Computed values

[r2SCAN+rVV10] BaPbV2O7 in P21/c: bulk modulus K = 49 GPa
[PBEsol, with HSE06's band energies] lonsdaleite Si, carriers: holes: hole mobility along the highest-mobility axis (full matrix elements) = 1400 cm²/Vs, μh ⊥ c (tetragonal, trigonal or hexagonal) = 1400 cm²/Vs, hole mobility μh along the tetragonal, trigonal or hexagonal c axis = 990 cm²/Vs, weighted hole mobility μ(m*_DOS/me)^(3/2) = 390 cm²/Vs, momentum relaxation time τm for holes = 330 fs, magnitude of the Seebeck coefficient at a hole concentration of 10¹⁸ cm⁻³ in that model = 330 μV/K
[r²SCAN] MnPd2 in Immm: formation energy from the elements = -0.4 eV/atom
[Boltzmann equation in PET-MAD, on a structure that the potential relaxed and DFT didn't] SnAl2Se in #122, temperature: 300: mean phonon thermal conductivity κph at 300 K from the Peierls-Boltzmann equation with a learned interatomic potential = 8.53 W m-1 K-1, lattice contribution to the thermal conductivity at 300 K, maximum over all directions (Boltzmann transport, machine-learnt potential) = 8.95 W m-1 K-1, min. principal κL (300 K, BTE, MLIP) = 7.69 W m-1 K-1, ratio of κL along the most conductive direction to that along the least conductive at 300 K (Boltzmann transport, ML interatomic potential) = 1.16, isotopically pure mean κL at 300 K (MLIP, BTE) = 8.78 W m-1 K-1, MLIP-predicted mean relative line width of the phonon modes at 300 K from the Peierls-Boltzmann equation = 1.06 %
[r2SCANh] Ti3La4O12 in #159: V/N = 13 Å^3/atom; vs lab value: Ti3La4O12 (R-3): volume = 12.33 Å³/atom (diffraction)
[r²SCAN] AlScO3 in #62, (001) facet: specific surface energy = 0.7 J/m2
[a thermal average over PBEsol's bands (fitted to HSE06's)] r-BN in R3m, carriers: holes: HSE06 hole conductivity mass m*_cond = 0.893 m_0
[HSE] Ca3Sc2Ta2Mo3O20 in C2/c: V/N = 12 Å^3/atom
[r2SCAN+rVV10] NbO2I in Ama2: bulk modulus K = 46 GPa
[r2SCAN+U] Cu14BaO8 in #22: formation energy from the elements = -0.8 eV/atom
[r²SCAN] ScLaO3 in #74: computed bandgap = 4.5 eV; vs lab value: ScLaO3 (Pnma): band gap = 6.0 eV (onset of optical conductivity)
[HSE] PrNbO4 in C2/c: formation energy from the elements = -3.2 eV/atom
[strained cells' stresses (r2SCAN+rVV10)] BiNaTeSe in #160, temperature: 900, bands: hse06, carriers: holes, doping: 19: longitudinal elastic modulus (AMSET input) = 65 GPa
[HSE] Rb4NaEr2SeO3F9 in #160 (remark: 4f levels left out): computed direct band gap = 6.78 eV
[r²SCAN] Hf6InSb in Pm-3: magnetic moment = 0.0 μB per atom
[Boltzmann equation in r2SCAN] BeO in P42/mnm: off-diagonal share of the lattice thermal conductivity at 300 K from r2SCAN Boltzmann transport = 0.21 %, lattice thermal conductivity anisotropy ratio κ_max/κ_min at 300 K (BTE, r2SCAN) = 1.88, κ_lat along the lowest-conductivity axis (T = 300 K, BTE, r²SCAN) = 159.85 W m-1 K-1, mean fractional phonon linewidth at T = 300 K from r²SCAN Boltzmann transport calculations = 0.28 %, average lattice thermal conductivity at 300 K (r2SCAN) = 206.7 W m-1 K-1; vs lab value: BeO (P63mc): thermal conductivity = 220 W/(m K)
[r²SCAN] Be2GeCN4 in #82: computed bandgap = 4.0 eV
[r²SCAN] Bi2O(SeO4)2 in C2/m: formation energy with respect to competing phases = 22 meV atom⁻¹
[r²SCAN] Ti3ZnBi2Sr2O12 in #8, (110) facet: specific surface energy = 1.0 J/m2
[r2SCAN+rVV10] BiKTeSe in #160: formation energy from the elements = -0.8 eV/atom
[r2SCAN+U] Ni7GeO12 in #5: modulus of rigidity (G) = 84 GPa, modulus of elasticity = 213 GPa
[vdW-DF-cx] Bi2Te3 in #194: V/N = 34 Å^3/atom; vs lab value: Bi2Te3 (R-3m): volume = 33.95 Å³/atom (diffraction)
[r²SCAN] Mo2GeAs in #187, (11-20) facet: specific surface energy = 1.8 J/m2
[r2SCAN+rVV10] AgTe3 in Im-3m: V/N = 28 Å^3/atom; vs lab value: AgTe3 (R3m): volume = 28.44 Å³/atom (diffraction)